Computed values

In2NaI3 (Immm, No. 71) / HSE06 / cell volume per atom: 40.6 Å^3/atom
Ti3La4O12 (R-3, No. 148), Te_Ti defect (site 1 of 2), 1/6 substitution / HSE06 / calculated largest Eg near the Fermi energy: 2.428 eV / calculated energy gap between occupied and unoccupied states: 2.428 eV [observed: undoped Ti3La4O12 (R-3): band gap = 3.95 eV (powder, diffuse reflectance onset)]
Sr3CaZn2 (P4mm), (110) surface, 10.9 Å film / HSE06 / calculated VBM–CBM gap: 0.00 eV
(001)-oriented alpha-PbCl2-type manganese difluoride surface, 6.9 Å thick layer / HSEsol (remark: not the ground state; doubtful: it includes the strain energy of another functional's geometry) / E_surf: 0.19 J/m2
Ag3CuBr2Cl6 (Cm, No. 8) / r2SCAN+D3(BJ) / ΔEf: -0.54 eV atom⁻¹
Sn4RhCo5Sc4 (Pm, No. 6) / r²SCAN / average distance from Rh to its 11 nearest neighbors: 2.805 Å / average distance from Co to its 11 nearest neighbors: 2.763 Å
PtCuZn3 (C2/c), (001) surface, 8.7 Å film / PBEsol / E_surf: 1.23 J/m2
CaZn2GaSi (I-4m2), Pb substituting for Ga, 1 in 5 / r2SCAN+SOC (remark: doubtful: it includes the strain energy of another functional's geometry) / ΔE_sub: 1.03 eV
(100)-oriented Fe2La3N3P2 surface (I4/mmm, No. 139), 5.6 Å thick layer / r²SCAN / density of states within about 0.2 eV of the Fermi energy: 0.314 states/eV per atom / near-EF spin polarization: 29.01 % / largest local magnetic moment (spin contribution): 2.422 μ_B
Ru2BaBP (I4mm, No. 107) / r²SCAN / lowest zone-center optical phonon frequency (negative if imaginary): 77.90 1/cm
(010)-oriented ZrCu2Tl2S4 surface (C2/m, No. 12), 5.6 Å thick layer / PBEsol / E_surf: 0.52 J/m2
silicon diselenide (SiSe2) (P-4m2, No. 115), nanosheet, 1-layer slab / rVV10 / energy of cleavage: 0.33 J/m2